DFT results

BaZnSe2 in P3m1, No. 156, at p = 2 GPa by PBE -> cell length a 4.346 Å, unit cell dimension c 7.914 Å, density 4.627 g/cm^3, mean nearest-neighbour distance 2.613 Å, shortest Ba nearest-neighbour distance 2.985 Å, longest Ba bond length in the first coordination shell 3.174 Å
ZrNb7N8 in Cmmm by PET-OMAD-S (machine-learned potential) -> bulk modulus B_0 296 GPa
WMoS4, 2D form, isotropic in-plane strain of -2% by LDA -> ionisation energy 5.99 eV
Al4P3As in Pm, +1.5% biaxial strain in the (100) plane by HSE06@PBE -> calculated direct band gap 2.068 eV
TiIn in Pm-3m, No. 221 by r2SCAN -> average DOS within approximately ±0.2 eV of the Fermi level 0.912 states/eV per atom, mean Fermi speed 2.960 10⁵ m/s, spin polarization around the Fermi energy 43.39 %, max. atomic spin moment m_s 0.817 μ_B, relative energy E_rel vs. the CuPt-type polymorph -36.50 meV atom⁻¹
MgZn4O5 in I-4, +2% biaxial strain in the (001) plane by PBEsol -> ε_zz (z normal to the (001) plane) -3.181 %
bcc V by MEAM (force field) -> bulk modulus B_0 159 GPa; vs experimental value: bulk modulus = 156 GPa (polycrystal, 298 K)
δ1-MoN by LDA -> average DOS within approximately ±0.2 eV of the Fermi level 0.519 states/eV per atom, mean Fermi speed 6.491 10⁵ m/s
W2MoGe3Si3 in I4mm, No. 107, +2% biaxial strain in (001), no Poisson relaxation by PBEsol -> calculated E_g 0.00 eV
SbGaSe2Te in C2/m, No. 12, +2% equibiaxial strain in (100) by LDA -> average DOS within approximately ±0.2 eV of the Fermi level 0.286 states/eV per atom
Zr3Ge3N8 in R3 by PBEsol -> volume per atom 12.5 Å^3/atom
Sb2CO5 in Imm2, No. 44, at p = 3 GPa by PBE+D3(BJ) -> CBM effective mass 0.58 m0
RuMnAl2 in P4/mmm, No. 123 by RPBE (remark: doubtful) -> net magnetization 0.63 Bohr magnetons per atom
Cu2BiSbS4 in P21/m, No. 11 by PET-OMat-S+D3(BJ) (machine-learned potential) -> formation energy from the elements -0.35 eV/atom
high quartz (SiO2), uniaxial strain ε = +2% along [0001] by r2SCAN -> mean ε_trans -0.827 %
nitratine (NaNO3), -0.75% equibiaxial strain in (0001) by PBEsol -> volume per atom 12.3 Å^3/atom; vs experimental value: unstrained NaNO3 (R-3c): volume = 12.69 Å³/atom (diffraction)
CdHgZnS3 in P3m1, No. 156 by PBEsol -> volume per atom 23.0 Å^3/atom
Pt2Pd2GeSi in Pmmm by PBE+SOC -> calculated E_g 0.00 eV
Ca3Ag3AsP2 in P-62c by rVV10 (remark: doubtful: it includes the strain energy of another functional's geometry) -> formation energy from the elements -0.77 eV/atom
Co2ZrSi2 in I4/mmm by LDA -> lowest optical phonon frequency at Γ (imaginary shown as negative) 177.0 1/cm
GeS in R3m, No. 160 by rev-vdW-DF2 -> lowest optical phonon frequency at Γ (imaginary shown as negative) 113.4 1/cm
Li4Au2PbSn in R3m, No. 160 by MACE-MPA-0 (machine-learned potential) -> bulk modulus B_0 51 GPa
HfZrCl8 in P2, No. 3, +1.5% equibiaxial strain in (001) by PET-OMAD-S+D3(BJ) (machine-learned potential) -> volume per atom 26.1 Å^3/atom
RuRh in R-3m, No. 166, -2.25% equibiaxial strain in (11-20) by r2SCAN -> unit cell dimension c 12.93 Å, density 12.79 g/cm^3, mean nearest-neighbour distance 2.631 Å, shortest Ru nearest-neighbour distance 2.631 Å, longest Ru bond length in the first coordination shell 2.714 Å, ε_zz (z normal to the (11-20) plane) 1.450 %